Computed values

Within r²SCAN+rVV10 shifted to the HSE06 gap, CuTlRbBr₄ [No. 2] is found to have a 589 nm absorption coefficient due to k-conserving transitions of 18 per μm.

CuPt₄Mg₃ [No. 123] was studied in r²SCAN, where its principal component of the electric field gradient at the platinum site equals 19.6 ×10²¹ V/m² and its Pt-site field-gradient asymmetry parameter equals 0.40.

γ-Sn₃N₄ was studied in MS2, where its calculated smallest direct gap equals 0.62 eV. As measured, it has a band gap of 1.55 eV (γ, spinel).

Within r²SCAN, NiIrCu2 [P4mm] is found to have a magnitude of the Ni quadrupole coupling constant of 0.822 MHz, a max. NQR freq. (Ni) of 0.411 MHz, a principal component of the electric field gradient at the iridium site of 2.29 ×10²¹ V/m² and an Ir-site field-gradient asymmetry parameter of 0.00.

197Au Mössbauer spectroscopy of AuPdRhZr [No. 47] was studied in r²SCAN, where its quadrupole splitting ΔEQ of Au equals 1.11 mm/s, its principal component of the electric field gradient at the gold site equals 9.14 ×10²¹ V/m² and its Au-site field-gradient asymmetry parameter equals 0.98.

193Ir Mössbauer spectroscopy of Ir₂ScYGe₄ [No. 71] was studied in r²SCAN, where its quadrupole splitting ΔEQ of Ir equals -2.15 mm/s, its principal component of the electric field gradient at the iridium site equals -13.5 ×10²¹ V/m² and its Ir-site field-gradient asymmetry parameter equals 0.46.

Ga₂InLa₅ [No. 140] was studied in r²SCAN, where its magnitude of the Ga quadrupole coupling constant equals 12.3 MHz and its max. NQR freq. (Ga) equals 6.14 MHz.

Within HSE06 + spin-orbit coupling, Al0.6875Ga0.3125As0.4375Sb0.5625/Al0.625Ga0.375As0.8125Sb0.1875 on InP(001) is found to have a conduction band offset ΔEc (positive if lower in Al₀.₆₈₇₅Ga₀.₃₁₂₅As₀.₄₃₇₅Sb₀.₅₆₂₅) of -0.148 eV and a calculated bandgap of Al₀.₆₂₅Ga₀.₃₇₅As₀.₈₁₂₅Sb₀.₁₈₇₅ of 1.528 eV.

ordered Ge₀.₁₈₇₅Si₀.₈₁₂₅ [No. 1] was studied in r²SCAN + spin-orbit coupling (remark: The undoped crystal's own electrons and holes change the coefficient by 10 μV/K or more up to 10¹⁹ per cm³ at 900 K, and the second set's often at heavier doping and lower temperature too. Those values hang on the gap, and on giving electrons and holes the same relaxation time. r2SCAN usually makes a gap too narrow. HSE06 gives these bands a gap of 1.06 eV), where its intrinsic S at 900 K equals -4 μV/K.

NiCo₆Ti₅ [No. 71] was studied in r²SCAN + spin-orbit coupling, where its orbital moment of Ni for a-axis magnetisation equals 0.069 μB.

Within r²SCAN, 193Ir Mössbauer spectroscopy of IrV₃Hf₂ [No. 166] is found to have a quadrupole splitting ΔEQ of Ir of -0.71 mm/s, a principal component of the electric field gradient at the iridium site of -4.64 ×10²¹ V/m² and an Ir-site field-gradient asymmetry parameter of 0.00.

Ba4Bi2O [I4mm] was studied in HSE06 + spin-orbit coupling, where its thermoelectric power of the undoped crystal at 600 K with density-of-states scattering equals -1 μV/K and its thermoelectric power of the undoped crystal at 900 K with density-of-states scattering equals 5 μV/K.

Within r²SCAN, Hf2Ni [I4/mcm] is found to have an energy of the lowest plasmon mode of 9.03 eV.

Within r²SCAN, CrO₂ [No. 62] is found to have a spin-wave stiffness of 435 meV Å² and an exchange stiffness constant of 11 pJ/m. Measurements on CrO2 (P42/mnm) find a spin stiffness of 112.3 meV Å² (assuming an isotropic stiffness, from the magnetisation by Bloch's law).

Within r²SCAN+rVV10, NbCs₂At₂Br₄ [No. 139] is found to have a mean atoms-in-molecules (AIM) charge on Cs of 0.84 e, a mean atoms-in-molecules (AIM) charge on Nb of 1.82 e, a mean atoms-in-molecules (AIM) charge on At of -0.48 e and a mean atoms-in-molecules (AIM) charge on Br of -0.63 e.

Within r²SCAN+rVV10, C6H3ClN3S2Se2 [P212121] is found to have a formation energy relative to the convex hull of 355 meV atom⁻¹, a cohesive energy of the solid of 4.58 eV/atom and a density of 2.54 g cm⁻³.